DFT results

Within r²SCAN+D4, BaEr2ZnO5 (Pnma) is found to have an average volume per atom of 13.4 Å³ per atom. In experiments on it, the volume is 13.72 Å³/atom (diffraction). hexagonal vanadium diboride was studied in r2SCAN meta-GGA, where its average volume per atom equals 7.8 Å³ per atom. Measurements on it find a volume of 7.93 Å³/atom (295 K, diffraction). Within GLLB-SC, Rb3Sb2Br9 (P-3m1) (on the r2SCAN+rVV10 structure) is found to have a theoretical VBM–CBM gap of 2.85 eV. Measurements on it find an optical gap of 2.48 eV. pyrite-type nickel disulfide was studied in r²SCANh (remark: in its own antiferromagnetic order), where its magnetization M equals 0.00 μ_B/atom.